| Compound | Space group | Case | Functional | Result | experiment |
|---|---|---|---|---|---|
| TlCl | Fm-3m | - | GGA-PBE | calculated band gap 2.56 eV | TlCl (Pm-3m): band gap = 3.22 eV (indirect) |
| Eu2GaGe3 | P-3m1 | - | r²SCAN | shear elastic modulus 41 GPa; Young's modulus of elasticity 100 GPa | - |
| Bi4S3 | R3m, no. 160 | - | HSE | calculated band gap 1.23 eV | - |
| ordered Cs0.75Li0.25Sn | P2_1, no. 4 | - | r²SCAN | mean atomic volume 46.5 A^3/atom | - |
| Se5SnTh2 | Amm2, no. 38 | - | HSE | calculated band gap 0.00 eV | - |
| lithium aluminum disulfide | Pmc2_1, no. 26 | - | HSEsol | calculated band gap 4.36 eV | - |
| AlAsLi8 | R-3m, no. 166 | - | GGA-PBE | calculated density 1.62 g/cc; cohesive energy of the solid 2.22 eV per atom; electronic density of states at the Fermi level N(E_F) 0.31 per eV per atom | - |
| thorium orthogermanate | I4_1/amd, no. 141 | - | HSE | calculated minimum direct energy gap 5.94 eV | - |
| europous carbonate | Pmmn, no. 59 | - | r2SCAN+rVV10 | calculated density 6.27 g/cc; decomposition energy ΔE_d (compound minus competing phases) 71 meV/atom; cohesive energy of the solid 6.10 eV per atom | - |
| La3Tl | Pm-3m, no. 221 | - | r²SCAN | shear elastic modulus 22 GPa; Young's modulus of elasticity 55 GPa | - |
| NbO6Ta2 | Immm, no. 71 | - | r²SCAN | calculated band gap 1.35 eV | - |
| HgSi2O4Cl2 | R-3m | - | r2SCAN+rVV10 | calculated density 3.34 g/cc; decomposition energy ΔE_d (compound minus competing phases) 75 meV/atom; cohesive energy of the solid 4.95 eV per atom | - |
| LuMnNi4 | F-43m | transition: Curie | PBE linear response, Monte Carlo | Curie point from linear-response theory 298 K | - |
| Ba2SrMoO6 | I4/m | - | r²SCAN | calculated density 5.85 g/cc; decomposition energy ΔE_d (compound minus competing phases) -14 meV/atom; cohesive energy of the solid 5.72 eV per atom | - |
| orthorhombic silicon(IV) sulfide | - | - | r2SCAN+rVV10 | formation enthalpy -0.75 eV per atom | formation enthalpy = -250.6 kJ/mol, or -0.8658 eV/atom (298 K) |
| Ra3PbO5 | I4/mcm | - | r²SCAN | calculated density 8.72 g/cc; decomposition energy ΔE_d (compound minus competing phases) 79 meV/atom; cohesive energy of the solid 4.51 eV per atom | - |
| MnMo2O7 | R-3, no. 148 | species: H2O | r2SCAN+U | exothermicity of the H2O uptake reaction 0.64 eV per molecule; first-step H2O uptake by mass 0.0 % | - |
| AuInLa | P-6m2, no. 187 | - | r²SCAN | shear elastic modulus 29 GPa; Young's modulus of elasticity 77 GPa | - |
| CsIrS2 | P63/mmc | - | r²SCAN | magnetic moment per atom 0.00 μ_B/atom | - |
| Ag3F2 | R-3, no. 148 | - | HSE | calculated band gap 2.18 eV | - |
| MnOSiTh | P4/nmm, no. 129 | - | r²SCAN | magnetic moment per atom 0.00 μ_B/atom | - |
| Na5InS4 | I222 | - | r²SCAN | decomposition energy ΔE_d (compound minus competing phases) 44 meV/atom | - |
| MgPt | P2_13, no. 198 | - | HSE | calculated band gap 0.00 eV | - |
| FeP2W | P6_3/mmc, no. 194 | spin-restricted | r²SCAN | bulk modulus K 232 GPa | - |
| NaFeF4 | R-3 | - | r²SCAN | mean atomic volume 13.1 A^3/atom | NaFeF4 (P21/c): volume = 12.99 Å³/atom (diffraction) |
| P4Pd3Rh5 | P-43m, no. 215 | - | r²SCAN | shear elastic modulus 73 GPa; Young's modulus of elasticity 196 GPa | - |
| Na2BaVS4 | P-421c | - | r²SCAN | formation enthalpy -1.53 eV per atom | - |
| CoLa2O6Ru | R-3, no. 148 | - | r2SCAN+U | mean atomic volume 12.4 A^3/atom | - |
| Ag2BrCl9Cs2La2 | C2, no. 5 | - | r2SCAN+rVV10 | calculated density 4.26 g/cc; cohesive energy of the solid 3.99 eV per atom | - |
| BiHO6Se2 | Cmc2_1, no. 36 | - | HSE | calculated minimum direct energy gap 5.25 eV | - |
| Br2Hg3Te2 | I2_13, no. 199 | - | r²SCAN | electronic contribution to the dielectric constant from r2SCAN 6.62 | - |
| RuSc2Zn5 | Pn-3m, no. 224 | - | r²SCAN | formation enthalpy -0.27 eV per atom | - |